Computed values

formula; space group; case; method; remark; result; experimental value
K6Si2O7; P21/c, no. 14; neutral Vac_{K} defect (site 2 of 3), 30-atom cell, chemical potentials of the pure elements; PBEsol; doubtful: it includes the strain energy of another functional's geometry; formation energy E_f 3.54 eV; -
Co2PtPd(110) surface; Pmmm, no. 47; 4.4 Å thick; PBE; -; "density of states within about 0.2 eV of the Fermi energy 1.370 states/eV per atom; spin polarisation in the vicinity of the Fermi level -71.32 %; highest spin moment of any atom 2.010 μB"; -
HfSn4S10; C2/m, no. 12; -; r²SCAN+rVV10; doubtful: it includes the strain energy of another functional's geometry; formation enthalpy -0.83 eV/atom; -
In3AlO6; Cm, no. 8; -; PBE; -; orientationally averaged effective hole mass (harmonic average) 1.506 m_e; -
MgZnSe2; R3m; (11-20) surface, 6.2 Å film; HSE06@PBE; -; valence band maximum below the vacuum level 6.51 eV; -
PbBr2; P3m1; sheet, 1 layer; r²SCAN+rVV10; -; valence band maximum below the vacuum level 7.27 eV; -
fct CoPt; -; -; rVV10; -; "density of states within about 0.2 eV of the Fermi energy 1.110 states/eV per atom; mean Fermi velocity ⟨vF⟩ 3.876 10⁵ m/s; spin polarisation in the vicinity of the Fermi level -62.37 %; highest spin moment of any atom 1.850 μB"; ordered moment 1.7 μB (for Co, on a powder)
SnSiGe2; P3m1, no. 156; neutral Ge_{Sn} defect (next to 4 Ge), 32-atom cell, chemical potentials of the pure elements; PBE; -; formation energy E_f -0.18 eV; -